First-principles data

1. Ti₃AlC₂ [P6₃/mmc, No. 194]: DFT (PBEsol) shear modulus μ 135 GPa, Young's modulus 319 GPa [experiment: shear modulus 124 GPa (295 K, pulse-echo ultrasound), Young's modulus 297 GPa]
2. Hf₂Co₃Ni₄ [C2, No. 5]: DFT (r2SCAN) highest magnetic moment on any atom 1.55 Bohr magnetons, saturation magnetization 0.48 T, magnitude of the spin polarization at the Fermi level 36 %, energy of the lowest non-ferromagnetic order relative to the ferromagnetic state 28.1 meV per magnetic atom
3. PdSO₃ [P2₁/m, No. 11]: r²SCAN+rVV10 enthalpy of formation -0.98 eV/atom
4. CuAlSnS₄ [P4₁22, No. 91]: r²SCAN+rVV10 shear modulus μ 45 GPa, Young's modulus 115 GPa
5. RbBS3 [P21/c]: a learned potential, on slabs that it relaxed and DFT didn't average surface energy of the equilibrium crystal shape from slabs relaxed with a machine-learned potential rather than DFT 0.273 J m-2, relative area of the predominant {hkl} family on the equilibrium crystal shape (ECS), from MLIP-optimized slabs without DFT reoptimization 38 %, flatness of the equilibrium crystal shape from slabs relaxed with a machine-learning potential rather than DFT 1.02, elongation of the equilibrium crystal shape from slabs relaxed with a machine-learned potential rather than DFT 1.7, equilibrium morphology sphericity (slabs optimised by ML potential, not by DFT) 0.90
6. Ni₇InS₁₆ [R-3, No. 148]: DFT (r2SCAN) volume per atom 16.0 Å³ per atom
7. ZnMnO₃ [R-3, No. 148]: r²SCAN+U theoretical energy band gap 2.07 eV
8. Ba₄MgSi₂N₆ [Fddd, No. 70]: hybrid DFT (HSE06) theoretical energy band gap 2.57 eV
9. CrPSe₃ [C2/m, No. 12]: hybrid DFT (HSE06) theoretical smallest direct band-gap energy Eg,dir 0.51 eV
10. Tc₃Al₂Si₄ [C2, No. 5]: DFT (r2SCAN) volume per atom 13.2 Å³ per atom
11. Ba₃Ga₄O₉ [P-1, No. 2]: HSE06+D3 total magnetic moment per atom 0.00 Bohr magnetons per atom
12. Li₄Sn₃S₈ [R-3m, No. 166]: DFT (r2SCAN) total magnetic moment per atom 0.00 Bohr magnetons per atom
13. Ca₃CrZr₄(AsO₄)₈ [I-42m, No. 121]: B3LYP mass per unit volume 4.58 g/cm3, energy above the convex hull of competing phases 74 meV atom⁻¹
14. ScMgGa₂ [P4/mmm, No. 123]: DFT (r2SCAN) mass per unit volume 4.83 g/cm3, energy above the convex hull of competing phases -14 meV atom⁻¹, energy of cohesion 3.35 eV/atom, DOS at the Fermi level 0.27 per eV per atom
15. Mn2V3O8 [C2/m], element: O, face: (3 1 -1): r²SCAN+U O vacancy formation energy E_vac at the surface 2.99 eV
16. LaRhTeO₆ [P-31c, No. 163]: hybrid DFT (HSE06) enthalpy of formation -1.83 eV/atom